Simulation summary

ordered Hf0.25Zr0.25Ti0.5Si2 (Cm), biaxial ε_∥ = +0.8%, (001) plane; DFT-PBE; lattice constant a: 7.290 Å; lattice parameter b: 7.305 Å; lattice parameter c: 7.283 Å; mass per unit volume: 5.219 g/cc; average nearest-neighbor distance ⟨d_NN⟩: 2.554 Å; shortest bond length from Si to its first coordination sphere: 2.419 Å
cubic Ag2O; DFT-PBEsol; lattice constant a: 4.716 Å; mass per unit volume: 7.340 g/cc; average nearest-neighbor distance ⟨d_NN⟩: 2.042 Å; vs lab value: a = 4.72 Å (cuprite), density 7.14 g/cm³ (cubic, 289.65 K)
NiPt2HfSi4 (Pm); DFT-r2SCAN; lattice constant a: 5.615 Å; lattice parameter b: 3.646 Å; lattice parameter c: 6.013 Å; mass per unit volume: 9.983 g/cc; average nearest-neighbor distance ⟨d_NN⟩: 2.399 Å; conventional unit cell angle β: 91.92 degrees
AgYO3 (P63cm); DFT-PBE; lattice constant a: 6.486 Å; lattice parameter c: 11.56 Å; mass per unit volume: 5.788 g/cc; average nearest-neighbor distance ⟨d_NN⟩: 2.106 Å
Ti2LaKO6 (P4/mmm), biaxial ε_∥ = -2.4%, (001) plane; DFT-PBEsol; lattice constant a: 3.793 Å; lattice parameter c: 7.955 Å; mass per unit volume: 5.364 g/cc; average nearest-neighbor distance ⟨d_NN⟩: 2.076 Å; shortest bond length from K to its first coordination sphere: 2.682 Å; longest K–X distance (X = first-shell neighbor): 2.868 Å
In2Sc2YN5 (I4mm); DFT-r2SCAN; lattice constant a: 3.300 Å; lattice parameter c: 23.27 Å; mass per unit volume: 6.273 g/cc; average nearest-neighbor distance ⟨d_NN⟩: 2.275 Å
Pt3VSe8 (P-3m1); PBE+D3(BJ); lattice constant a: 7.419 Å; lattice parameter c: 5.028 Å; mass per unit volume: 8.786 g/cc; average nearest-neighbor distance ⟨d_NN⟩: 2.516 Å; shortest bond length from Pt to its first coordination sphere: 2.505 Å; longest Pt–X distance (X = first-shell neighbor): 2.533 Å
AlGa2P3 (P3m1), -2% axial strain in the [0001] direction; DFT-PBEsol; lattice constant a: 3.869 Å; lattice parameter c: 9.247 Å; mass per unit volume: 3.593 g/cc; average nearest-neighbor distance ⟨d_NN⟩: 2.336 Å; shortest bond length from Al to its first coordination sphere: 2.341 Å; longest Al–X distance (X = first-shell neighbor): 2.355 Å
ordered Ba0.5Sr0.5Ni2O4 (Pmmn); PBE+U; lattice constant a: 6.028 Å; lattice parameter b: 11.85 Å; lattice parameter c: 5.024 Å
GaScO3 (Cm), biaxial ε_∥ = -1.6%, (010) plane; DFT-r2SCAN; lattice constant a: 11.64 Å; lattice parameter b: 3.122 Å; lattice parameter c: 6.306 Å; mass per unit volume: 4.922 g/cc; average nearest-neighbor distance ⟨d_NN⟩: 1.928 Å; shortest bond length from Ga to its first coordination sphere: 1.857 Å
Al2Ag3Ni3 (Pmm2), biaxial ε_∥ = +2%, (001) plane; DFT-PBE; lattice constant a: 4.431 Å; lattice parameter b: 5.632 Å; lattice parameter c: 4.627 Å; mass per unit volume: 7.962 g/cc; average nearest-neighbor distance ⟨d_NN⟩: 2.639 Å; shortest bond length from Ni to its first coordination sphere: 2.556 Å
MgCaF4 (Pmn21); DFT-PBE; lattice constant a: 3.570 Å; lattice parameter b: 5.816 Å; lattice parameter c: 6.741 Å; mass per unit volume: 3.330 g/cc; average nearest-neighbor distance ⟨d_NN⟩: 2.120 Å; shortest Mg nearest-neighbor distance: 1.938 Å
PdPt5Ge2Si (Amm2); DFT-PBEsol; lattice constant a: 3.561 Å; lattice parameter b: 11.40 Å; lattice parameter c: 6.577 Å; mass per unit volume: 15.62 g/cc; average nearest-neighbor distance ⟨d_NN⟩: 2.486 Å; shortest bond length from Pd to its first coordination sphere: 2.547 Å
GaAl5P6 (P31m), biaxial ε_∥ = -1.6%, (0001) plane; DFT-PBE; lattice constant a: 6.624 Å; lattice parameter c: 6.435 Å; mass per unit volume: 2.651 g/cc; average nearest-neighbor distance ⟨d_NN⟩: 2.358 Å; shortest bond length from P to its first coordination sphere: 2.357 Å; longest P–X distance (X = first-shell neighbor): 2.390 Å
ordered In0.375Al0.625N (P3m1), +1.5% axial strain in the [0001] direction; DFT-PBEsol; lattice constant a: 3.248 Å; lattice parameter c: 21.65 Å; mass per unit volume: 4.964 g/cc; average nearest-neighbor distance ⟨d_NN⟩: 1.950 Å; shortest bond length from In to its first coordination sphere: 2.084 Å; longest In–X distance (X = first-shell neighbor): 2.203 Å
TaLaP2Cl2 (R-3m); DFT-PBE; lattice constant a: 4.728 Å; lattice parameter c: 21.62 Å; mass per unit volume: 5.386 g/cc; average nearest-neighbor distance ⟨d_NN⟩: 2.608 Å; shortest bond length from La to its first coordination sphere: 2.990 Å; longest La–X distance (X = first-shell neighbor): 3.268 Å
VNbP2 (Imm2); DFT-PBE; lattice constant a: 3.246 Å; lattice parameter b: 3.287 Å; lattice parameter c: 11.05 Å; mass per unit volume: 5.795 g/cc; average nearest-neighbor distance ⟨d_NN⟩: 2.450 Å
Sn3Co2O8 (R-3m); PBE+U; lattice constant a: 6.035 Å; lattice parameter c: 16.43 Å
Ni3V4SmO12 (C2/m); PBE+U; lattice constant a: 10.57 Å; lattice parameter b: 7.441 Å; lattice parameter c: 7.465 Å; conventional unit cell angle β: 134.7 degrees
Fe3Cr8Ge3Si2 (Pm-3m); DFT-PBE; lattice constant a: 5.826 Å
WZrCB (R3m); DFT-PBE; lattice constant a: 3.226 Å; lattice parameter c: 16.06 Å; mass per unit volume: 10.25 g/cc; average nearest-neighbor distance ⟨d_NN⟩: 2.255 Å; shortest bond length from W to its first coordination sphere: 2.220 Å; longest W–X distance (X = first-shell neighbor): 2.247 Å
antifluorite K2Te, 1 GPa; DFT-r2SCAN; lattice constant a: 8.021 Å; mass per unit volume: 2.649 g/cc; average nearest-neighbor distance ⟨d_NN⟩: 3.473 Å; shortest bond length from Te to its first coordination sphere: 3.473 Å; longest Te–X distance (X = first-shell neighbor): 3.473 Å; ΔV/V_0: -5.925 %; vs lab value: K2Te (cF12, Fm-3m) at ambient pressure: a = 8.17 Å; K2Te (fluorite, Fm-3m) at ambient pressure: density 2.52 g/cm³ (pycnometric)
NbLaBa2O6 (C2/m), biaxial ε_∥ = -3%, (100) plane; DFT-PBEsol; lattice constant a: 10.46 Å; lattice parameter b: 5.873 Å; lattice parameter c: 5.961 Å; mass per unit volume: 6.514 g/cc; average nearest-neighbor distance ⟨d_NN⟩: 2.145 Å; shortest bond length from La to its first coordination sphere: 2.292 Å
CdHgZnS3 (P3m1), +1% biaxial strain in the (0001) plane; DFT-PBE; lattice constant a: 4.129 Å; lattice parameter c: 10.02 Å; mass per unit volume: 5.328 g/cc; average nearest-neighbor distance ⟨d_NN⟩: 2.474 Å; shortest bond length from Zn to its first coordination sphere: 2.347 Å; longest Zn–X distance (X = first-shell neighbor): 2.474 Å
LuF3 (P-3m1), -3.6% uniaxial strain along [0001]; DFT-PBE (remark: doubtful); lattice constant a: 3.887 Å; lattice parameter c: 4.099 Å; average nearest-neighbor distance ⟨d_NN⟩: 2.169 Å; shortest bond length from Lu to its first coordination sphere: 2.049 Å; longest Lu–X distance (X = first-shell neighbor): 2.288 Å
NbKSe2 (P63/mmc), biaxial ε_∥ = -3%, (0001) plane; DFT-PBE; lattice constant a: 3.516 Å; lattice parameter c: 16.59 Å; mass per unit volume: 5.420 g/cc; average nearest-neighbor distance ⟨d_NN⟩: 2.769 Å; shortest bond length from Se to its first coordination sphere: 2.621 Å; longest Se–X distance (X = first-shell neighbor): 2.621 Å; vs lab value: unstrained NbKSe2 (P63/mmc): a = 3.48, c = 17.04 Å (diffraction)
Pb2GaVO6 (P4/mmm); DFT-PBE; lattice constant a: 3.908 Å; lattice parameter c: 7.904 Å; mass per unit volume: 8.679 g/cc; average nearest-neighbor distance ⟨d_NN⟩: 2.067 Å; shortest bond length from Pb to its first coordination sphere: 2.686 Å; longest Pb–X distance (X = first-shell neighbor): 2.876 Å
Sn3La2SrO9 (P-3m1); DFT-PBEsol; lattice constant a: 5.880 Å; lattice parameter c: 7.239 Å; mass per unit volume: 6.632 g/cc; average nearest-neighbor distance ⟨d_NN⟩: 2.202 Å; shortest bond length from O to its first coordination sphere: 2.045 Å; longest O–X distance (X = first-shell neighbor): 2.124 Å
Al2LuLaO6 (R32); DFT-PBE; lattice constant a: 5.338 Å; lattice parameter c: 12.96 Å; mass per unit volume: 7.228 g/cc; average nearest-neighbor distance ⟨d_NN⟩: 1.991 Å; shortest bond length from Al to its first coordination sphere: 1.900 Å; longest Al–X distance (X = first-shell neighbor): 1.937 Å
NiPtPdMn (Pmmm), 16 GPa; DFT-PBE; lattice constant a: 3.616 Å; lattice parameter b: 3.763 Å; lattice parameter c: 3.790 Å; mass per unit volume: 13.37 g/cc; average nearest-neighbor distance ⟨d_NN⟩: 2.609 Å; shortest bond length from Pt to its first coordination sphere: 2.609 Å
SnCd3Sc2O8 (Cm); DFT-r2SCAN; lattice constant a: 18.43 Å; lattice parameter b: 3.363 Å; lattice parameter c: 6.381 Å; mass per unit volume: 5.726 g/cc; average nearest-neighbor distance ⟨d_NN⟩: 2.085 Å; conventional unit cell angle β: 98.81 degrees
ordered W0.5Mo0.5Se0.5Te1.5, freestanding sheet; DFT-r2SCAN; lattice constant a: 3.502 Å; lattice parameter b: 6.054 Å; average nearest-neighbor distance ⟨d_NN⟩: 2.631 Å; thickness d from the bottommost to the topmost atom: 3.667 Å